First-principles data

| compound | space group | system | functional | result | lab value |
|---|---|---|---|---|---|
| Li₂MgGe | F4̄3m, No. 216 | - | DFT-r2SCAN | shear modulus 38 GPa; Young's modulus 88 GPa | - |
| KHgBi | P6₃mc, No. 186 | spin polarisation off | DFT-HSE06 | calculated band gap 0.00 eV | - |
| Ta2ReRu | Fm-3m | - | DFT-PBE | bulk modulus 269 GPa | - |
| (PCl₄)(ICl₂) | P4̄2₁m, No. 113 | - | diffusion Monte Carlo on cohesion (with LDA's fixed nodes) | cohesive energy by diffusion Monte Carlo 2.13 eV per atom | - |
| Fe2F7 | I4/mmm | - | r2SCAN+U | volume 12.7 Å³/atom | - |
| AgNbS₂ | P6₃/mmc, No. 194 | - | DFT-PBE | volume 19.3 Å³/atom | - |
| Co2O3 | R-3c | no spin | r2SCAN+rVV10 | formation energy -1.39 eV/atom | - |
| LaAuZn₄Si₂ | P4/mmm, No. 123 | - | DFT-r2SCAN | shear modulus 44 GPa; Young's modulus 114 GPa | - |
| KCaBiI₆ | P312, No. 149 | - | vdW-DF-cx | formation energy -1.06 eV/atom | - |
| Y₃GaTe₆ | Fdd2, No. 43 | - | r2SCAN+rVV10 | net magnetic moment 0.00 μB/atom | - |
| NaYAsBr | P4/mmm, No. 123 | - | DFT-HSE06 | calculated band gap 0.00 eV | - |
| alpha-Ta2C | P-3m1 | - | DFT-PBE | net magnetic moment 0.00 μB/atom | - |
| Li₆NBr₃ | I4/m, No. 87 | - | derived from G₀W₀@HSE06 | widening of HSE06's gap by G0W0 1.19 eV | - |
| HgB₂O₄ | P2₁/c, No. 14 | - | r2SCAN+rVV10 | density 5.69 g/cm³; energy above competing phases 44 meV/atom; cohesive energy 5.49 eV/atom | - |
| NaTlS | R-3m | - | r2SCAN+rVV10 | density 5.46 g/cm³; energy above competing phases 21 meV/atom; cohesive energy 3.01 eV/atom | - |
| K3Au(N3)2 | P-3m1 | gap: HSE06, wavelength: 589, thickness: 500 | r2SCAN+rVV10 with independent particles and HSE06's gap | electronic permittivity by independent particles 3.50 | - |
| YZnAsO | P4/nmm, No. 129 | - | r2SCAN+rVV10 | formation energy -2.06 eV/atom | - |
| CsAu2As | Fd-3m | - | DFT-r2SCAN | volume 42.4 Å³/atom | - |
| MoTc₂Si | P4/mmm, No. 123 | - | DFT-r2SCAN | net magnetic moment 0.00 μB/atom | - |
| Ca₅Ni₂N₆ | I4/mmm, No. 139 | - | DFT-r2SCAN | density 3.44 g/cm³; energy above competing phases 57 meV/atom; cohesive energy 4.47 eV/atom; states at Fermi level 0.18 per eV per atom | - |
| Y₃Fe₂Al₃O₁₂ garnet | - | - | r2SCAN+U | bulk modulus 178 GPa | - |
| Ti₃AlC | Pm3̄m, No. 221 | - | DFT-r2SCAN | volume 14.5 Å³/atom | - |
| AlF3 | Pm-3m | - | r2SCAN+rVV10 | shear modulus 85.2 GPa; Young's modulus 212 GPa | - |
| LiLuO2 | R-3m | - | DFT-PBE | density 6.13 g/cm³; cohesive energy 5.82 eV/atom | - |
| LiBiS₂ | R3̄m, No. 166 | - | r2SCAN+D4 | formation energy -0.87 eV/atom | - |
| K2VAsO5 | Pma2 | - | GW (G₀W₀@HSE06) | calculated band gap 3.49 eV | - |
| Sc₂Ta₃N₅ | P6̄m2, No. 187 | - | DFT-r2SCAN | formation energy -1.76 eV/atom | - |
| MnClF | Pmn2₁, No. 31 | - | DFT-r2SCAN | largest altermagnetic splitting 0.27 eV; mean altermagnetic splitting 0.055 eV; lead of the best altermagnetic order over the best other 7.8 meV per magnetic atom | - |
| LiMn₂F₅ | I4₁/amd, No. 141 | - | r2SCAN+U | calculated band gap 3.79 eV | - |
| UBN | Cmcm, No. 63 | spin polarisation off | DFT-r2SCAN | volume 11.4 Å³/atom | UBN (Cmcm): volume 11.75 Å³/atom (diffraction) |
| Zn₂Ni₃MnO₈ | R3̄m, No. 166 | - | DFT-r2SCAN | volume 9.9 Å³/atom | - |
| LaNiZn | Pnma | - | DFT-PBE | bulk modulus 67 GPa | - |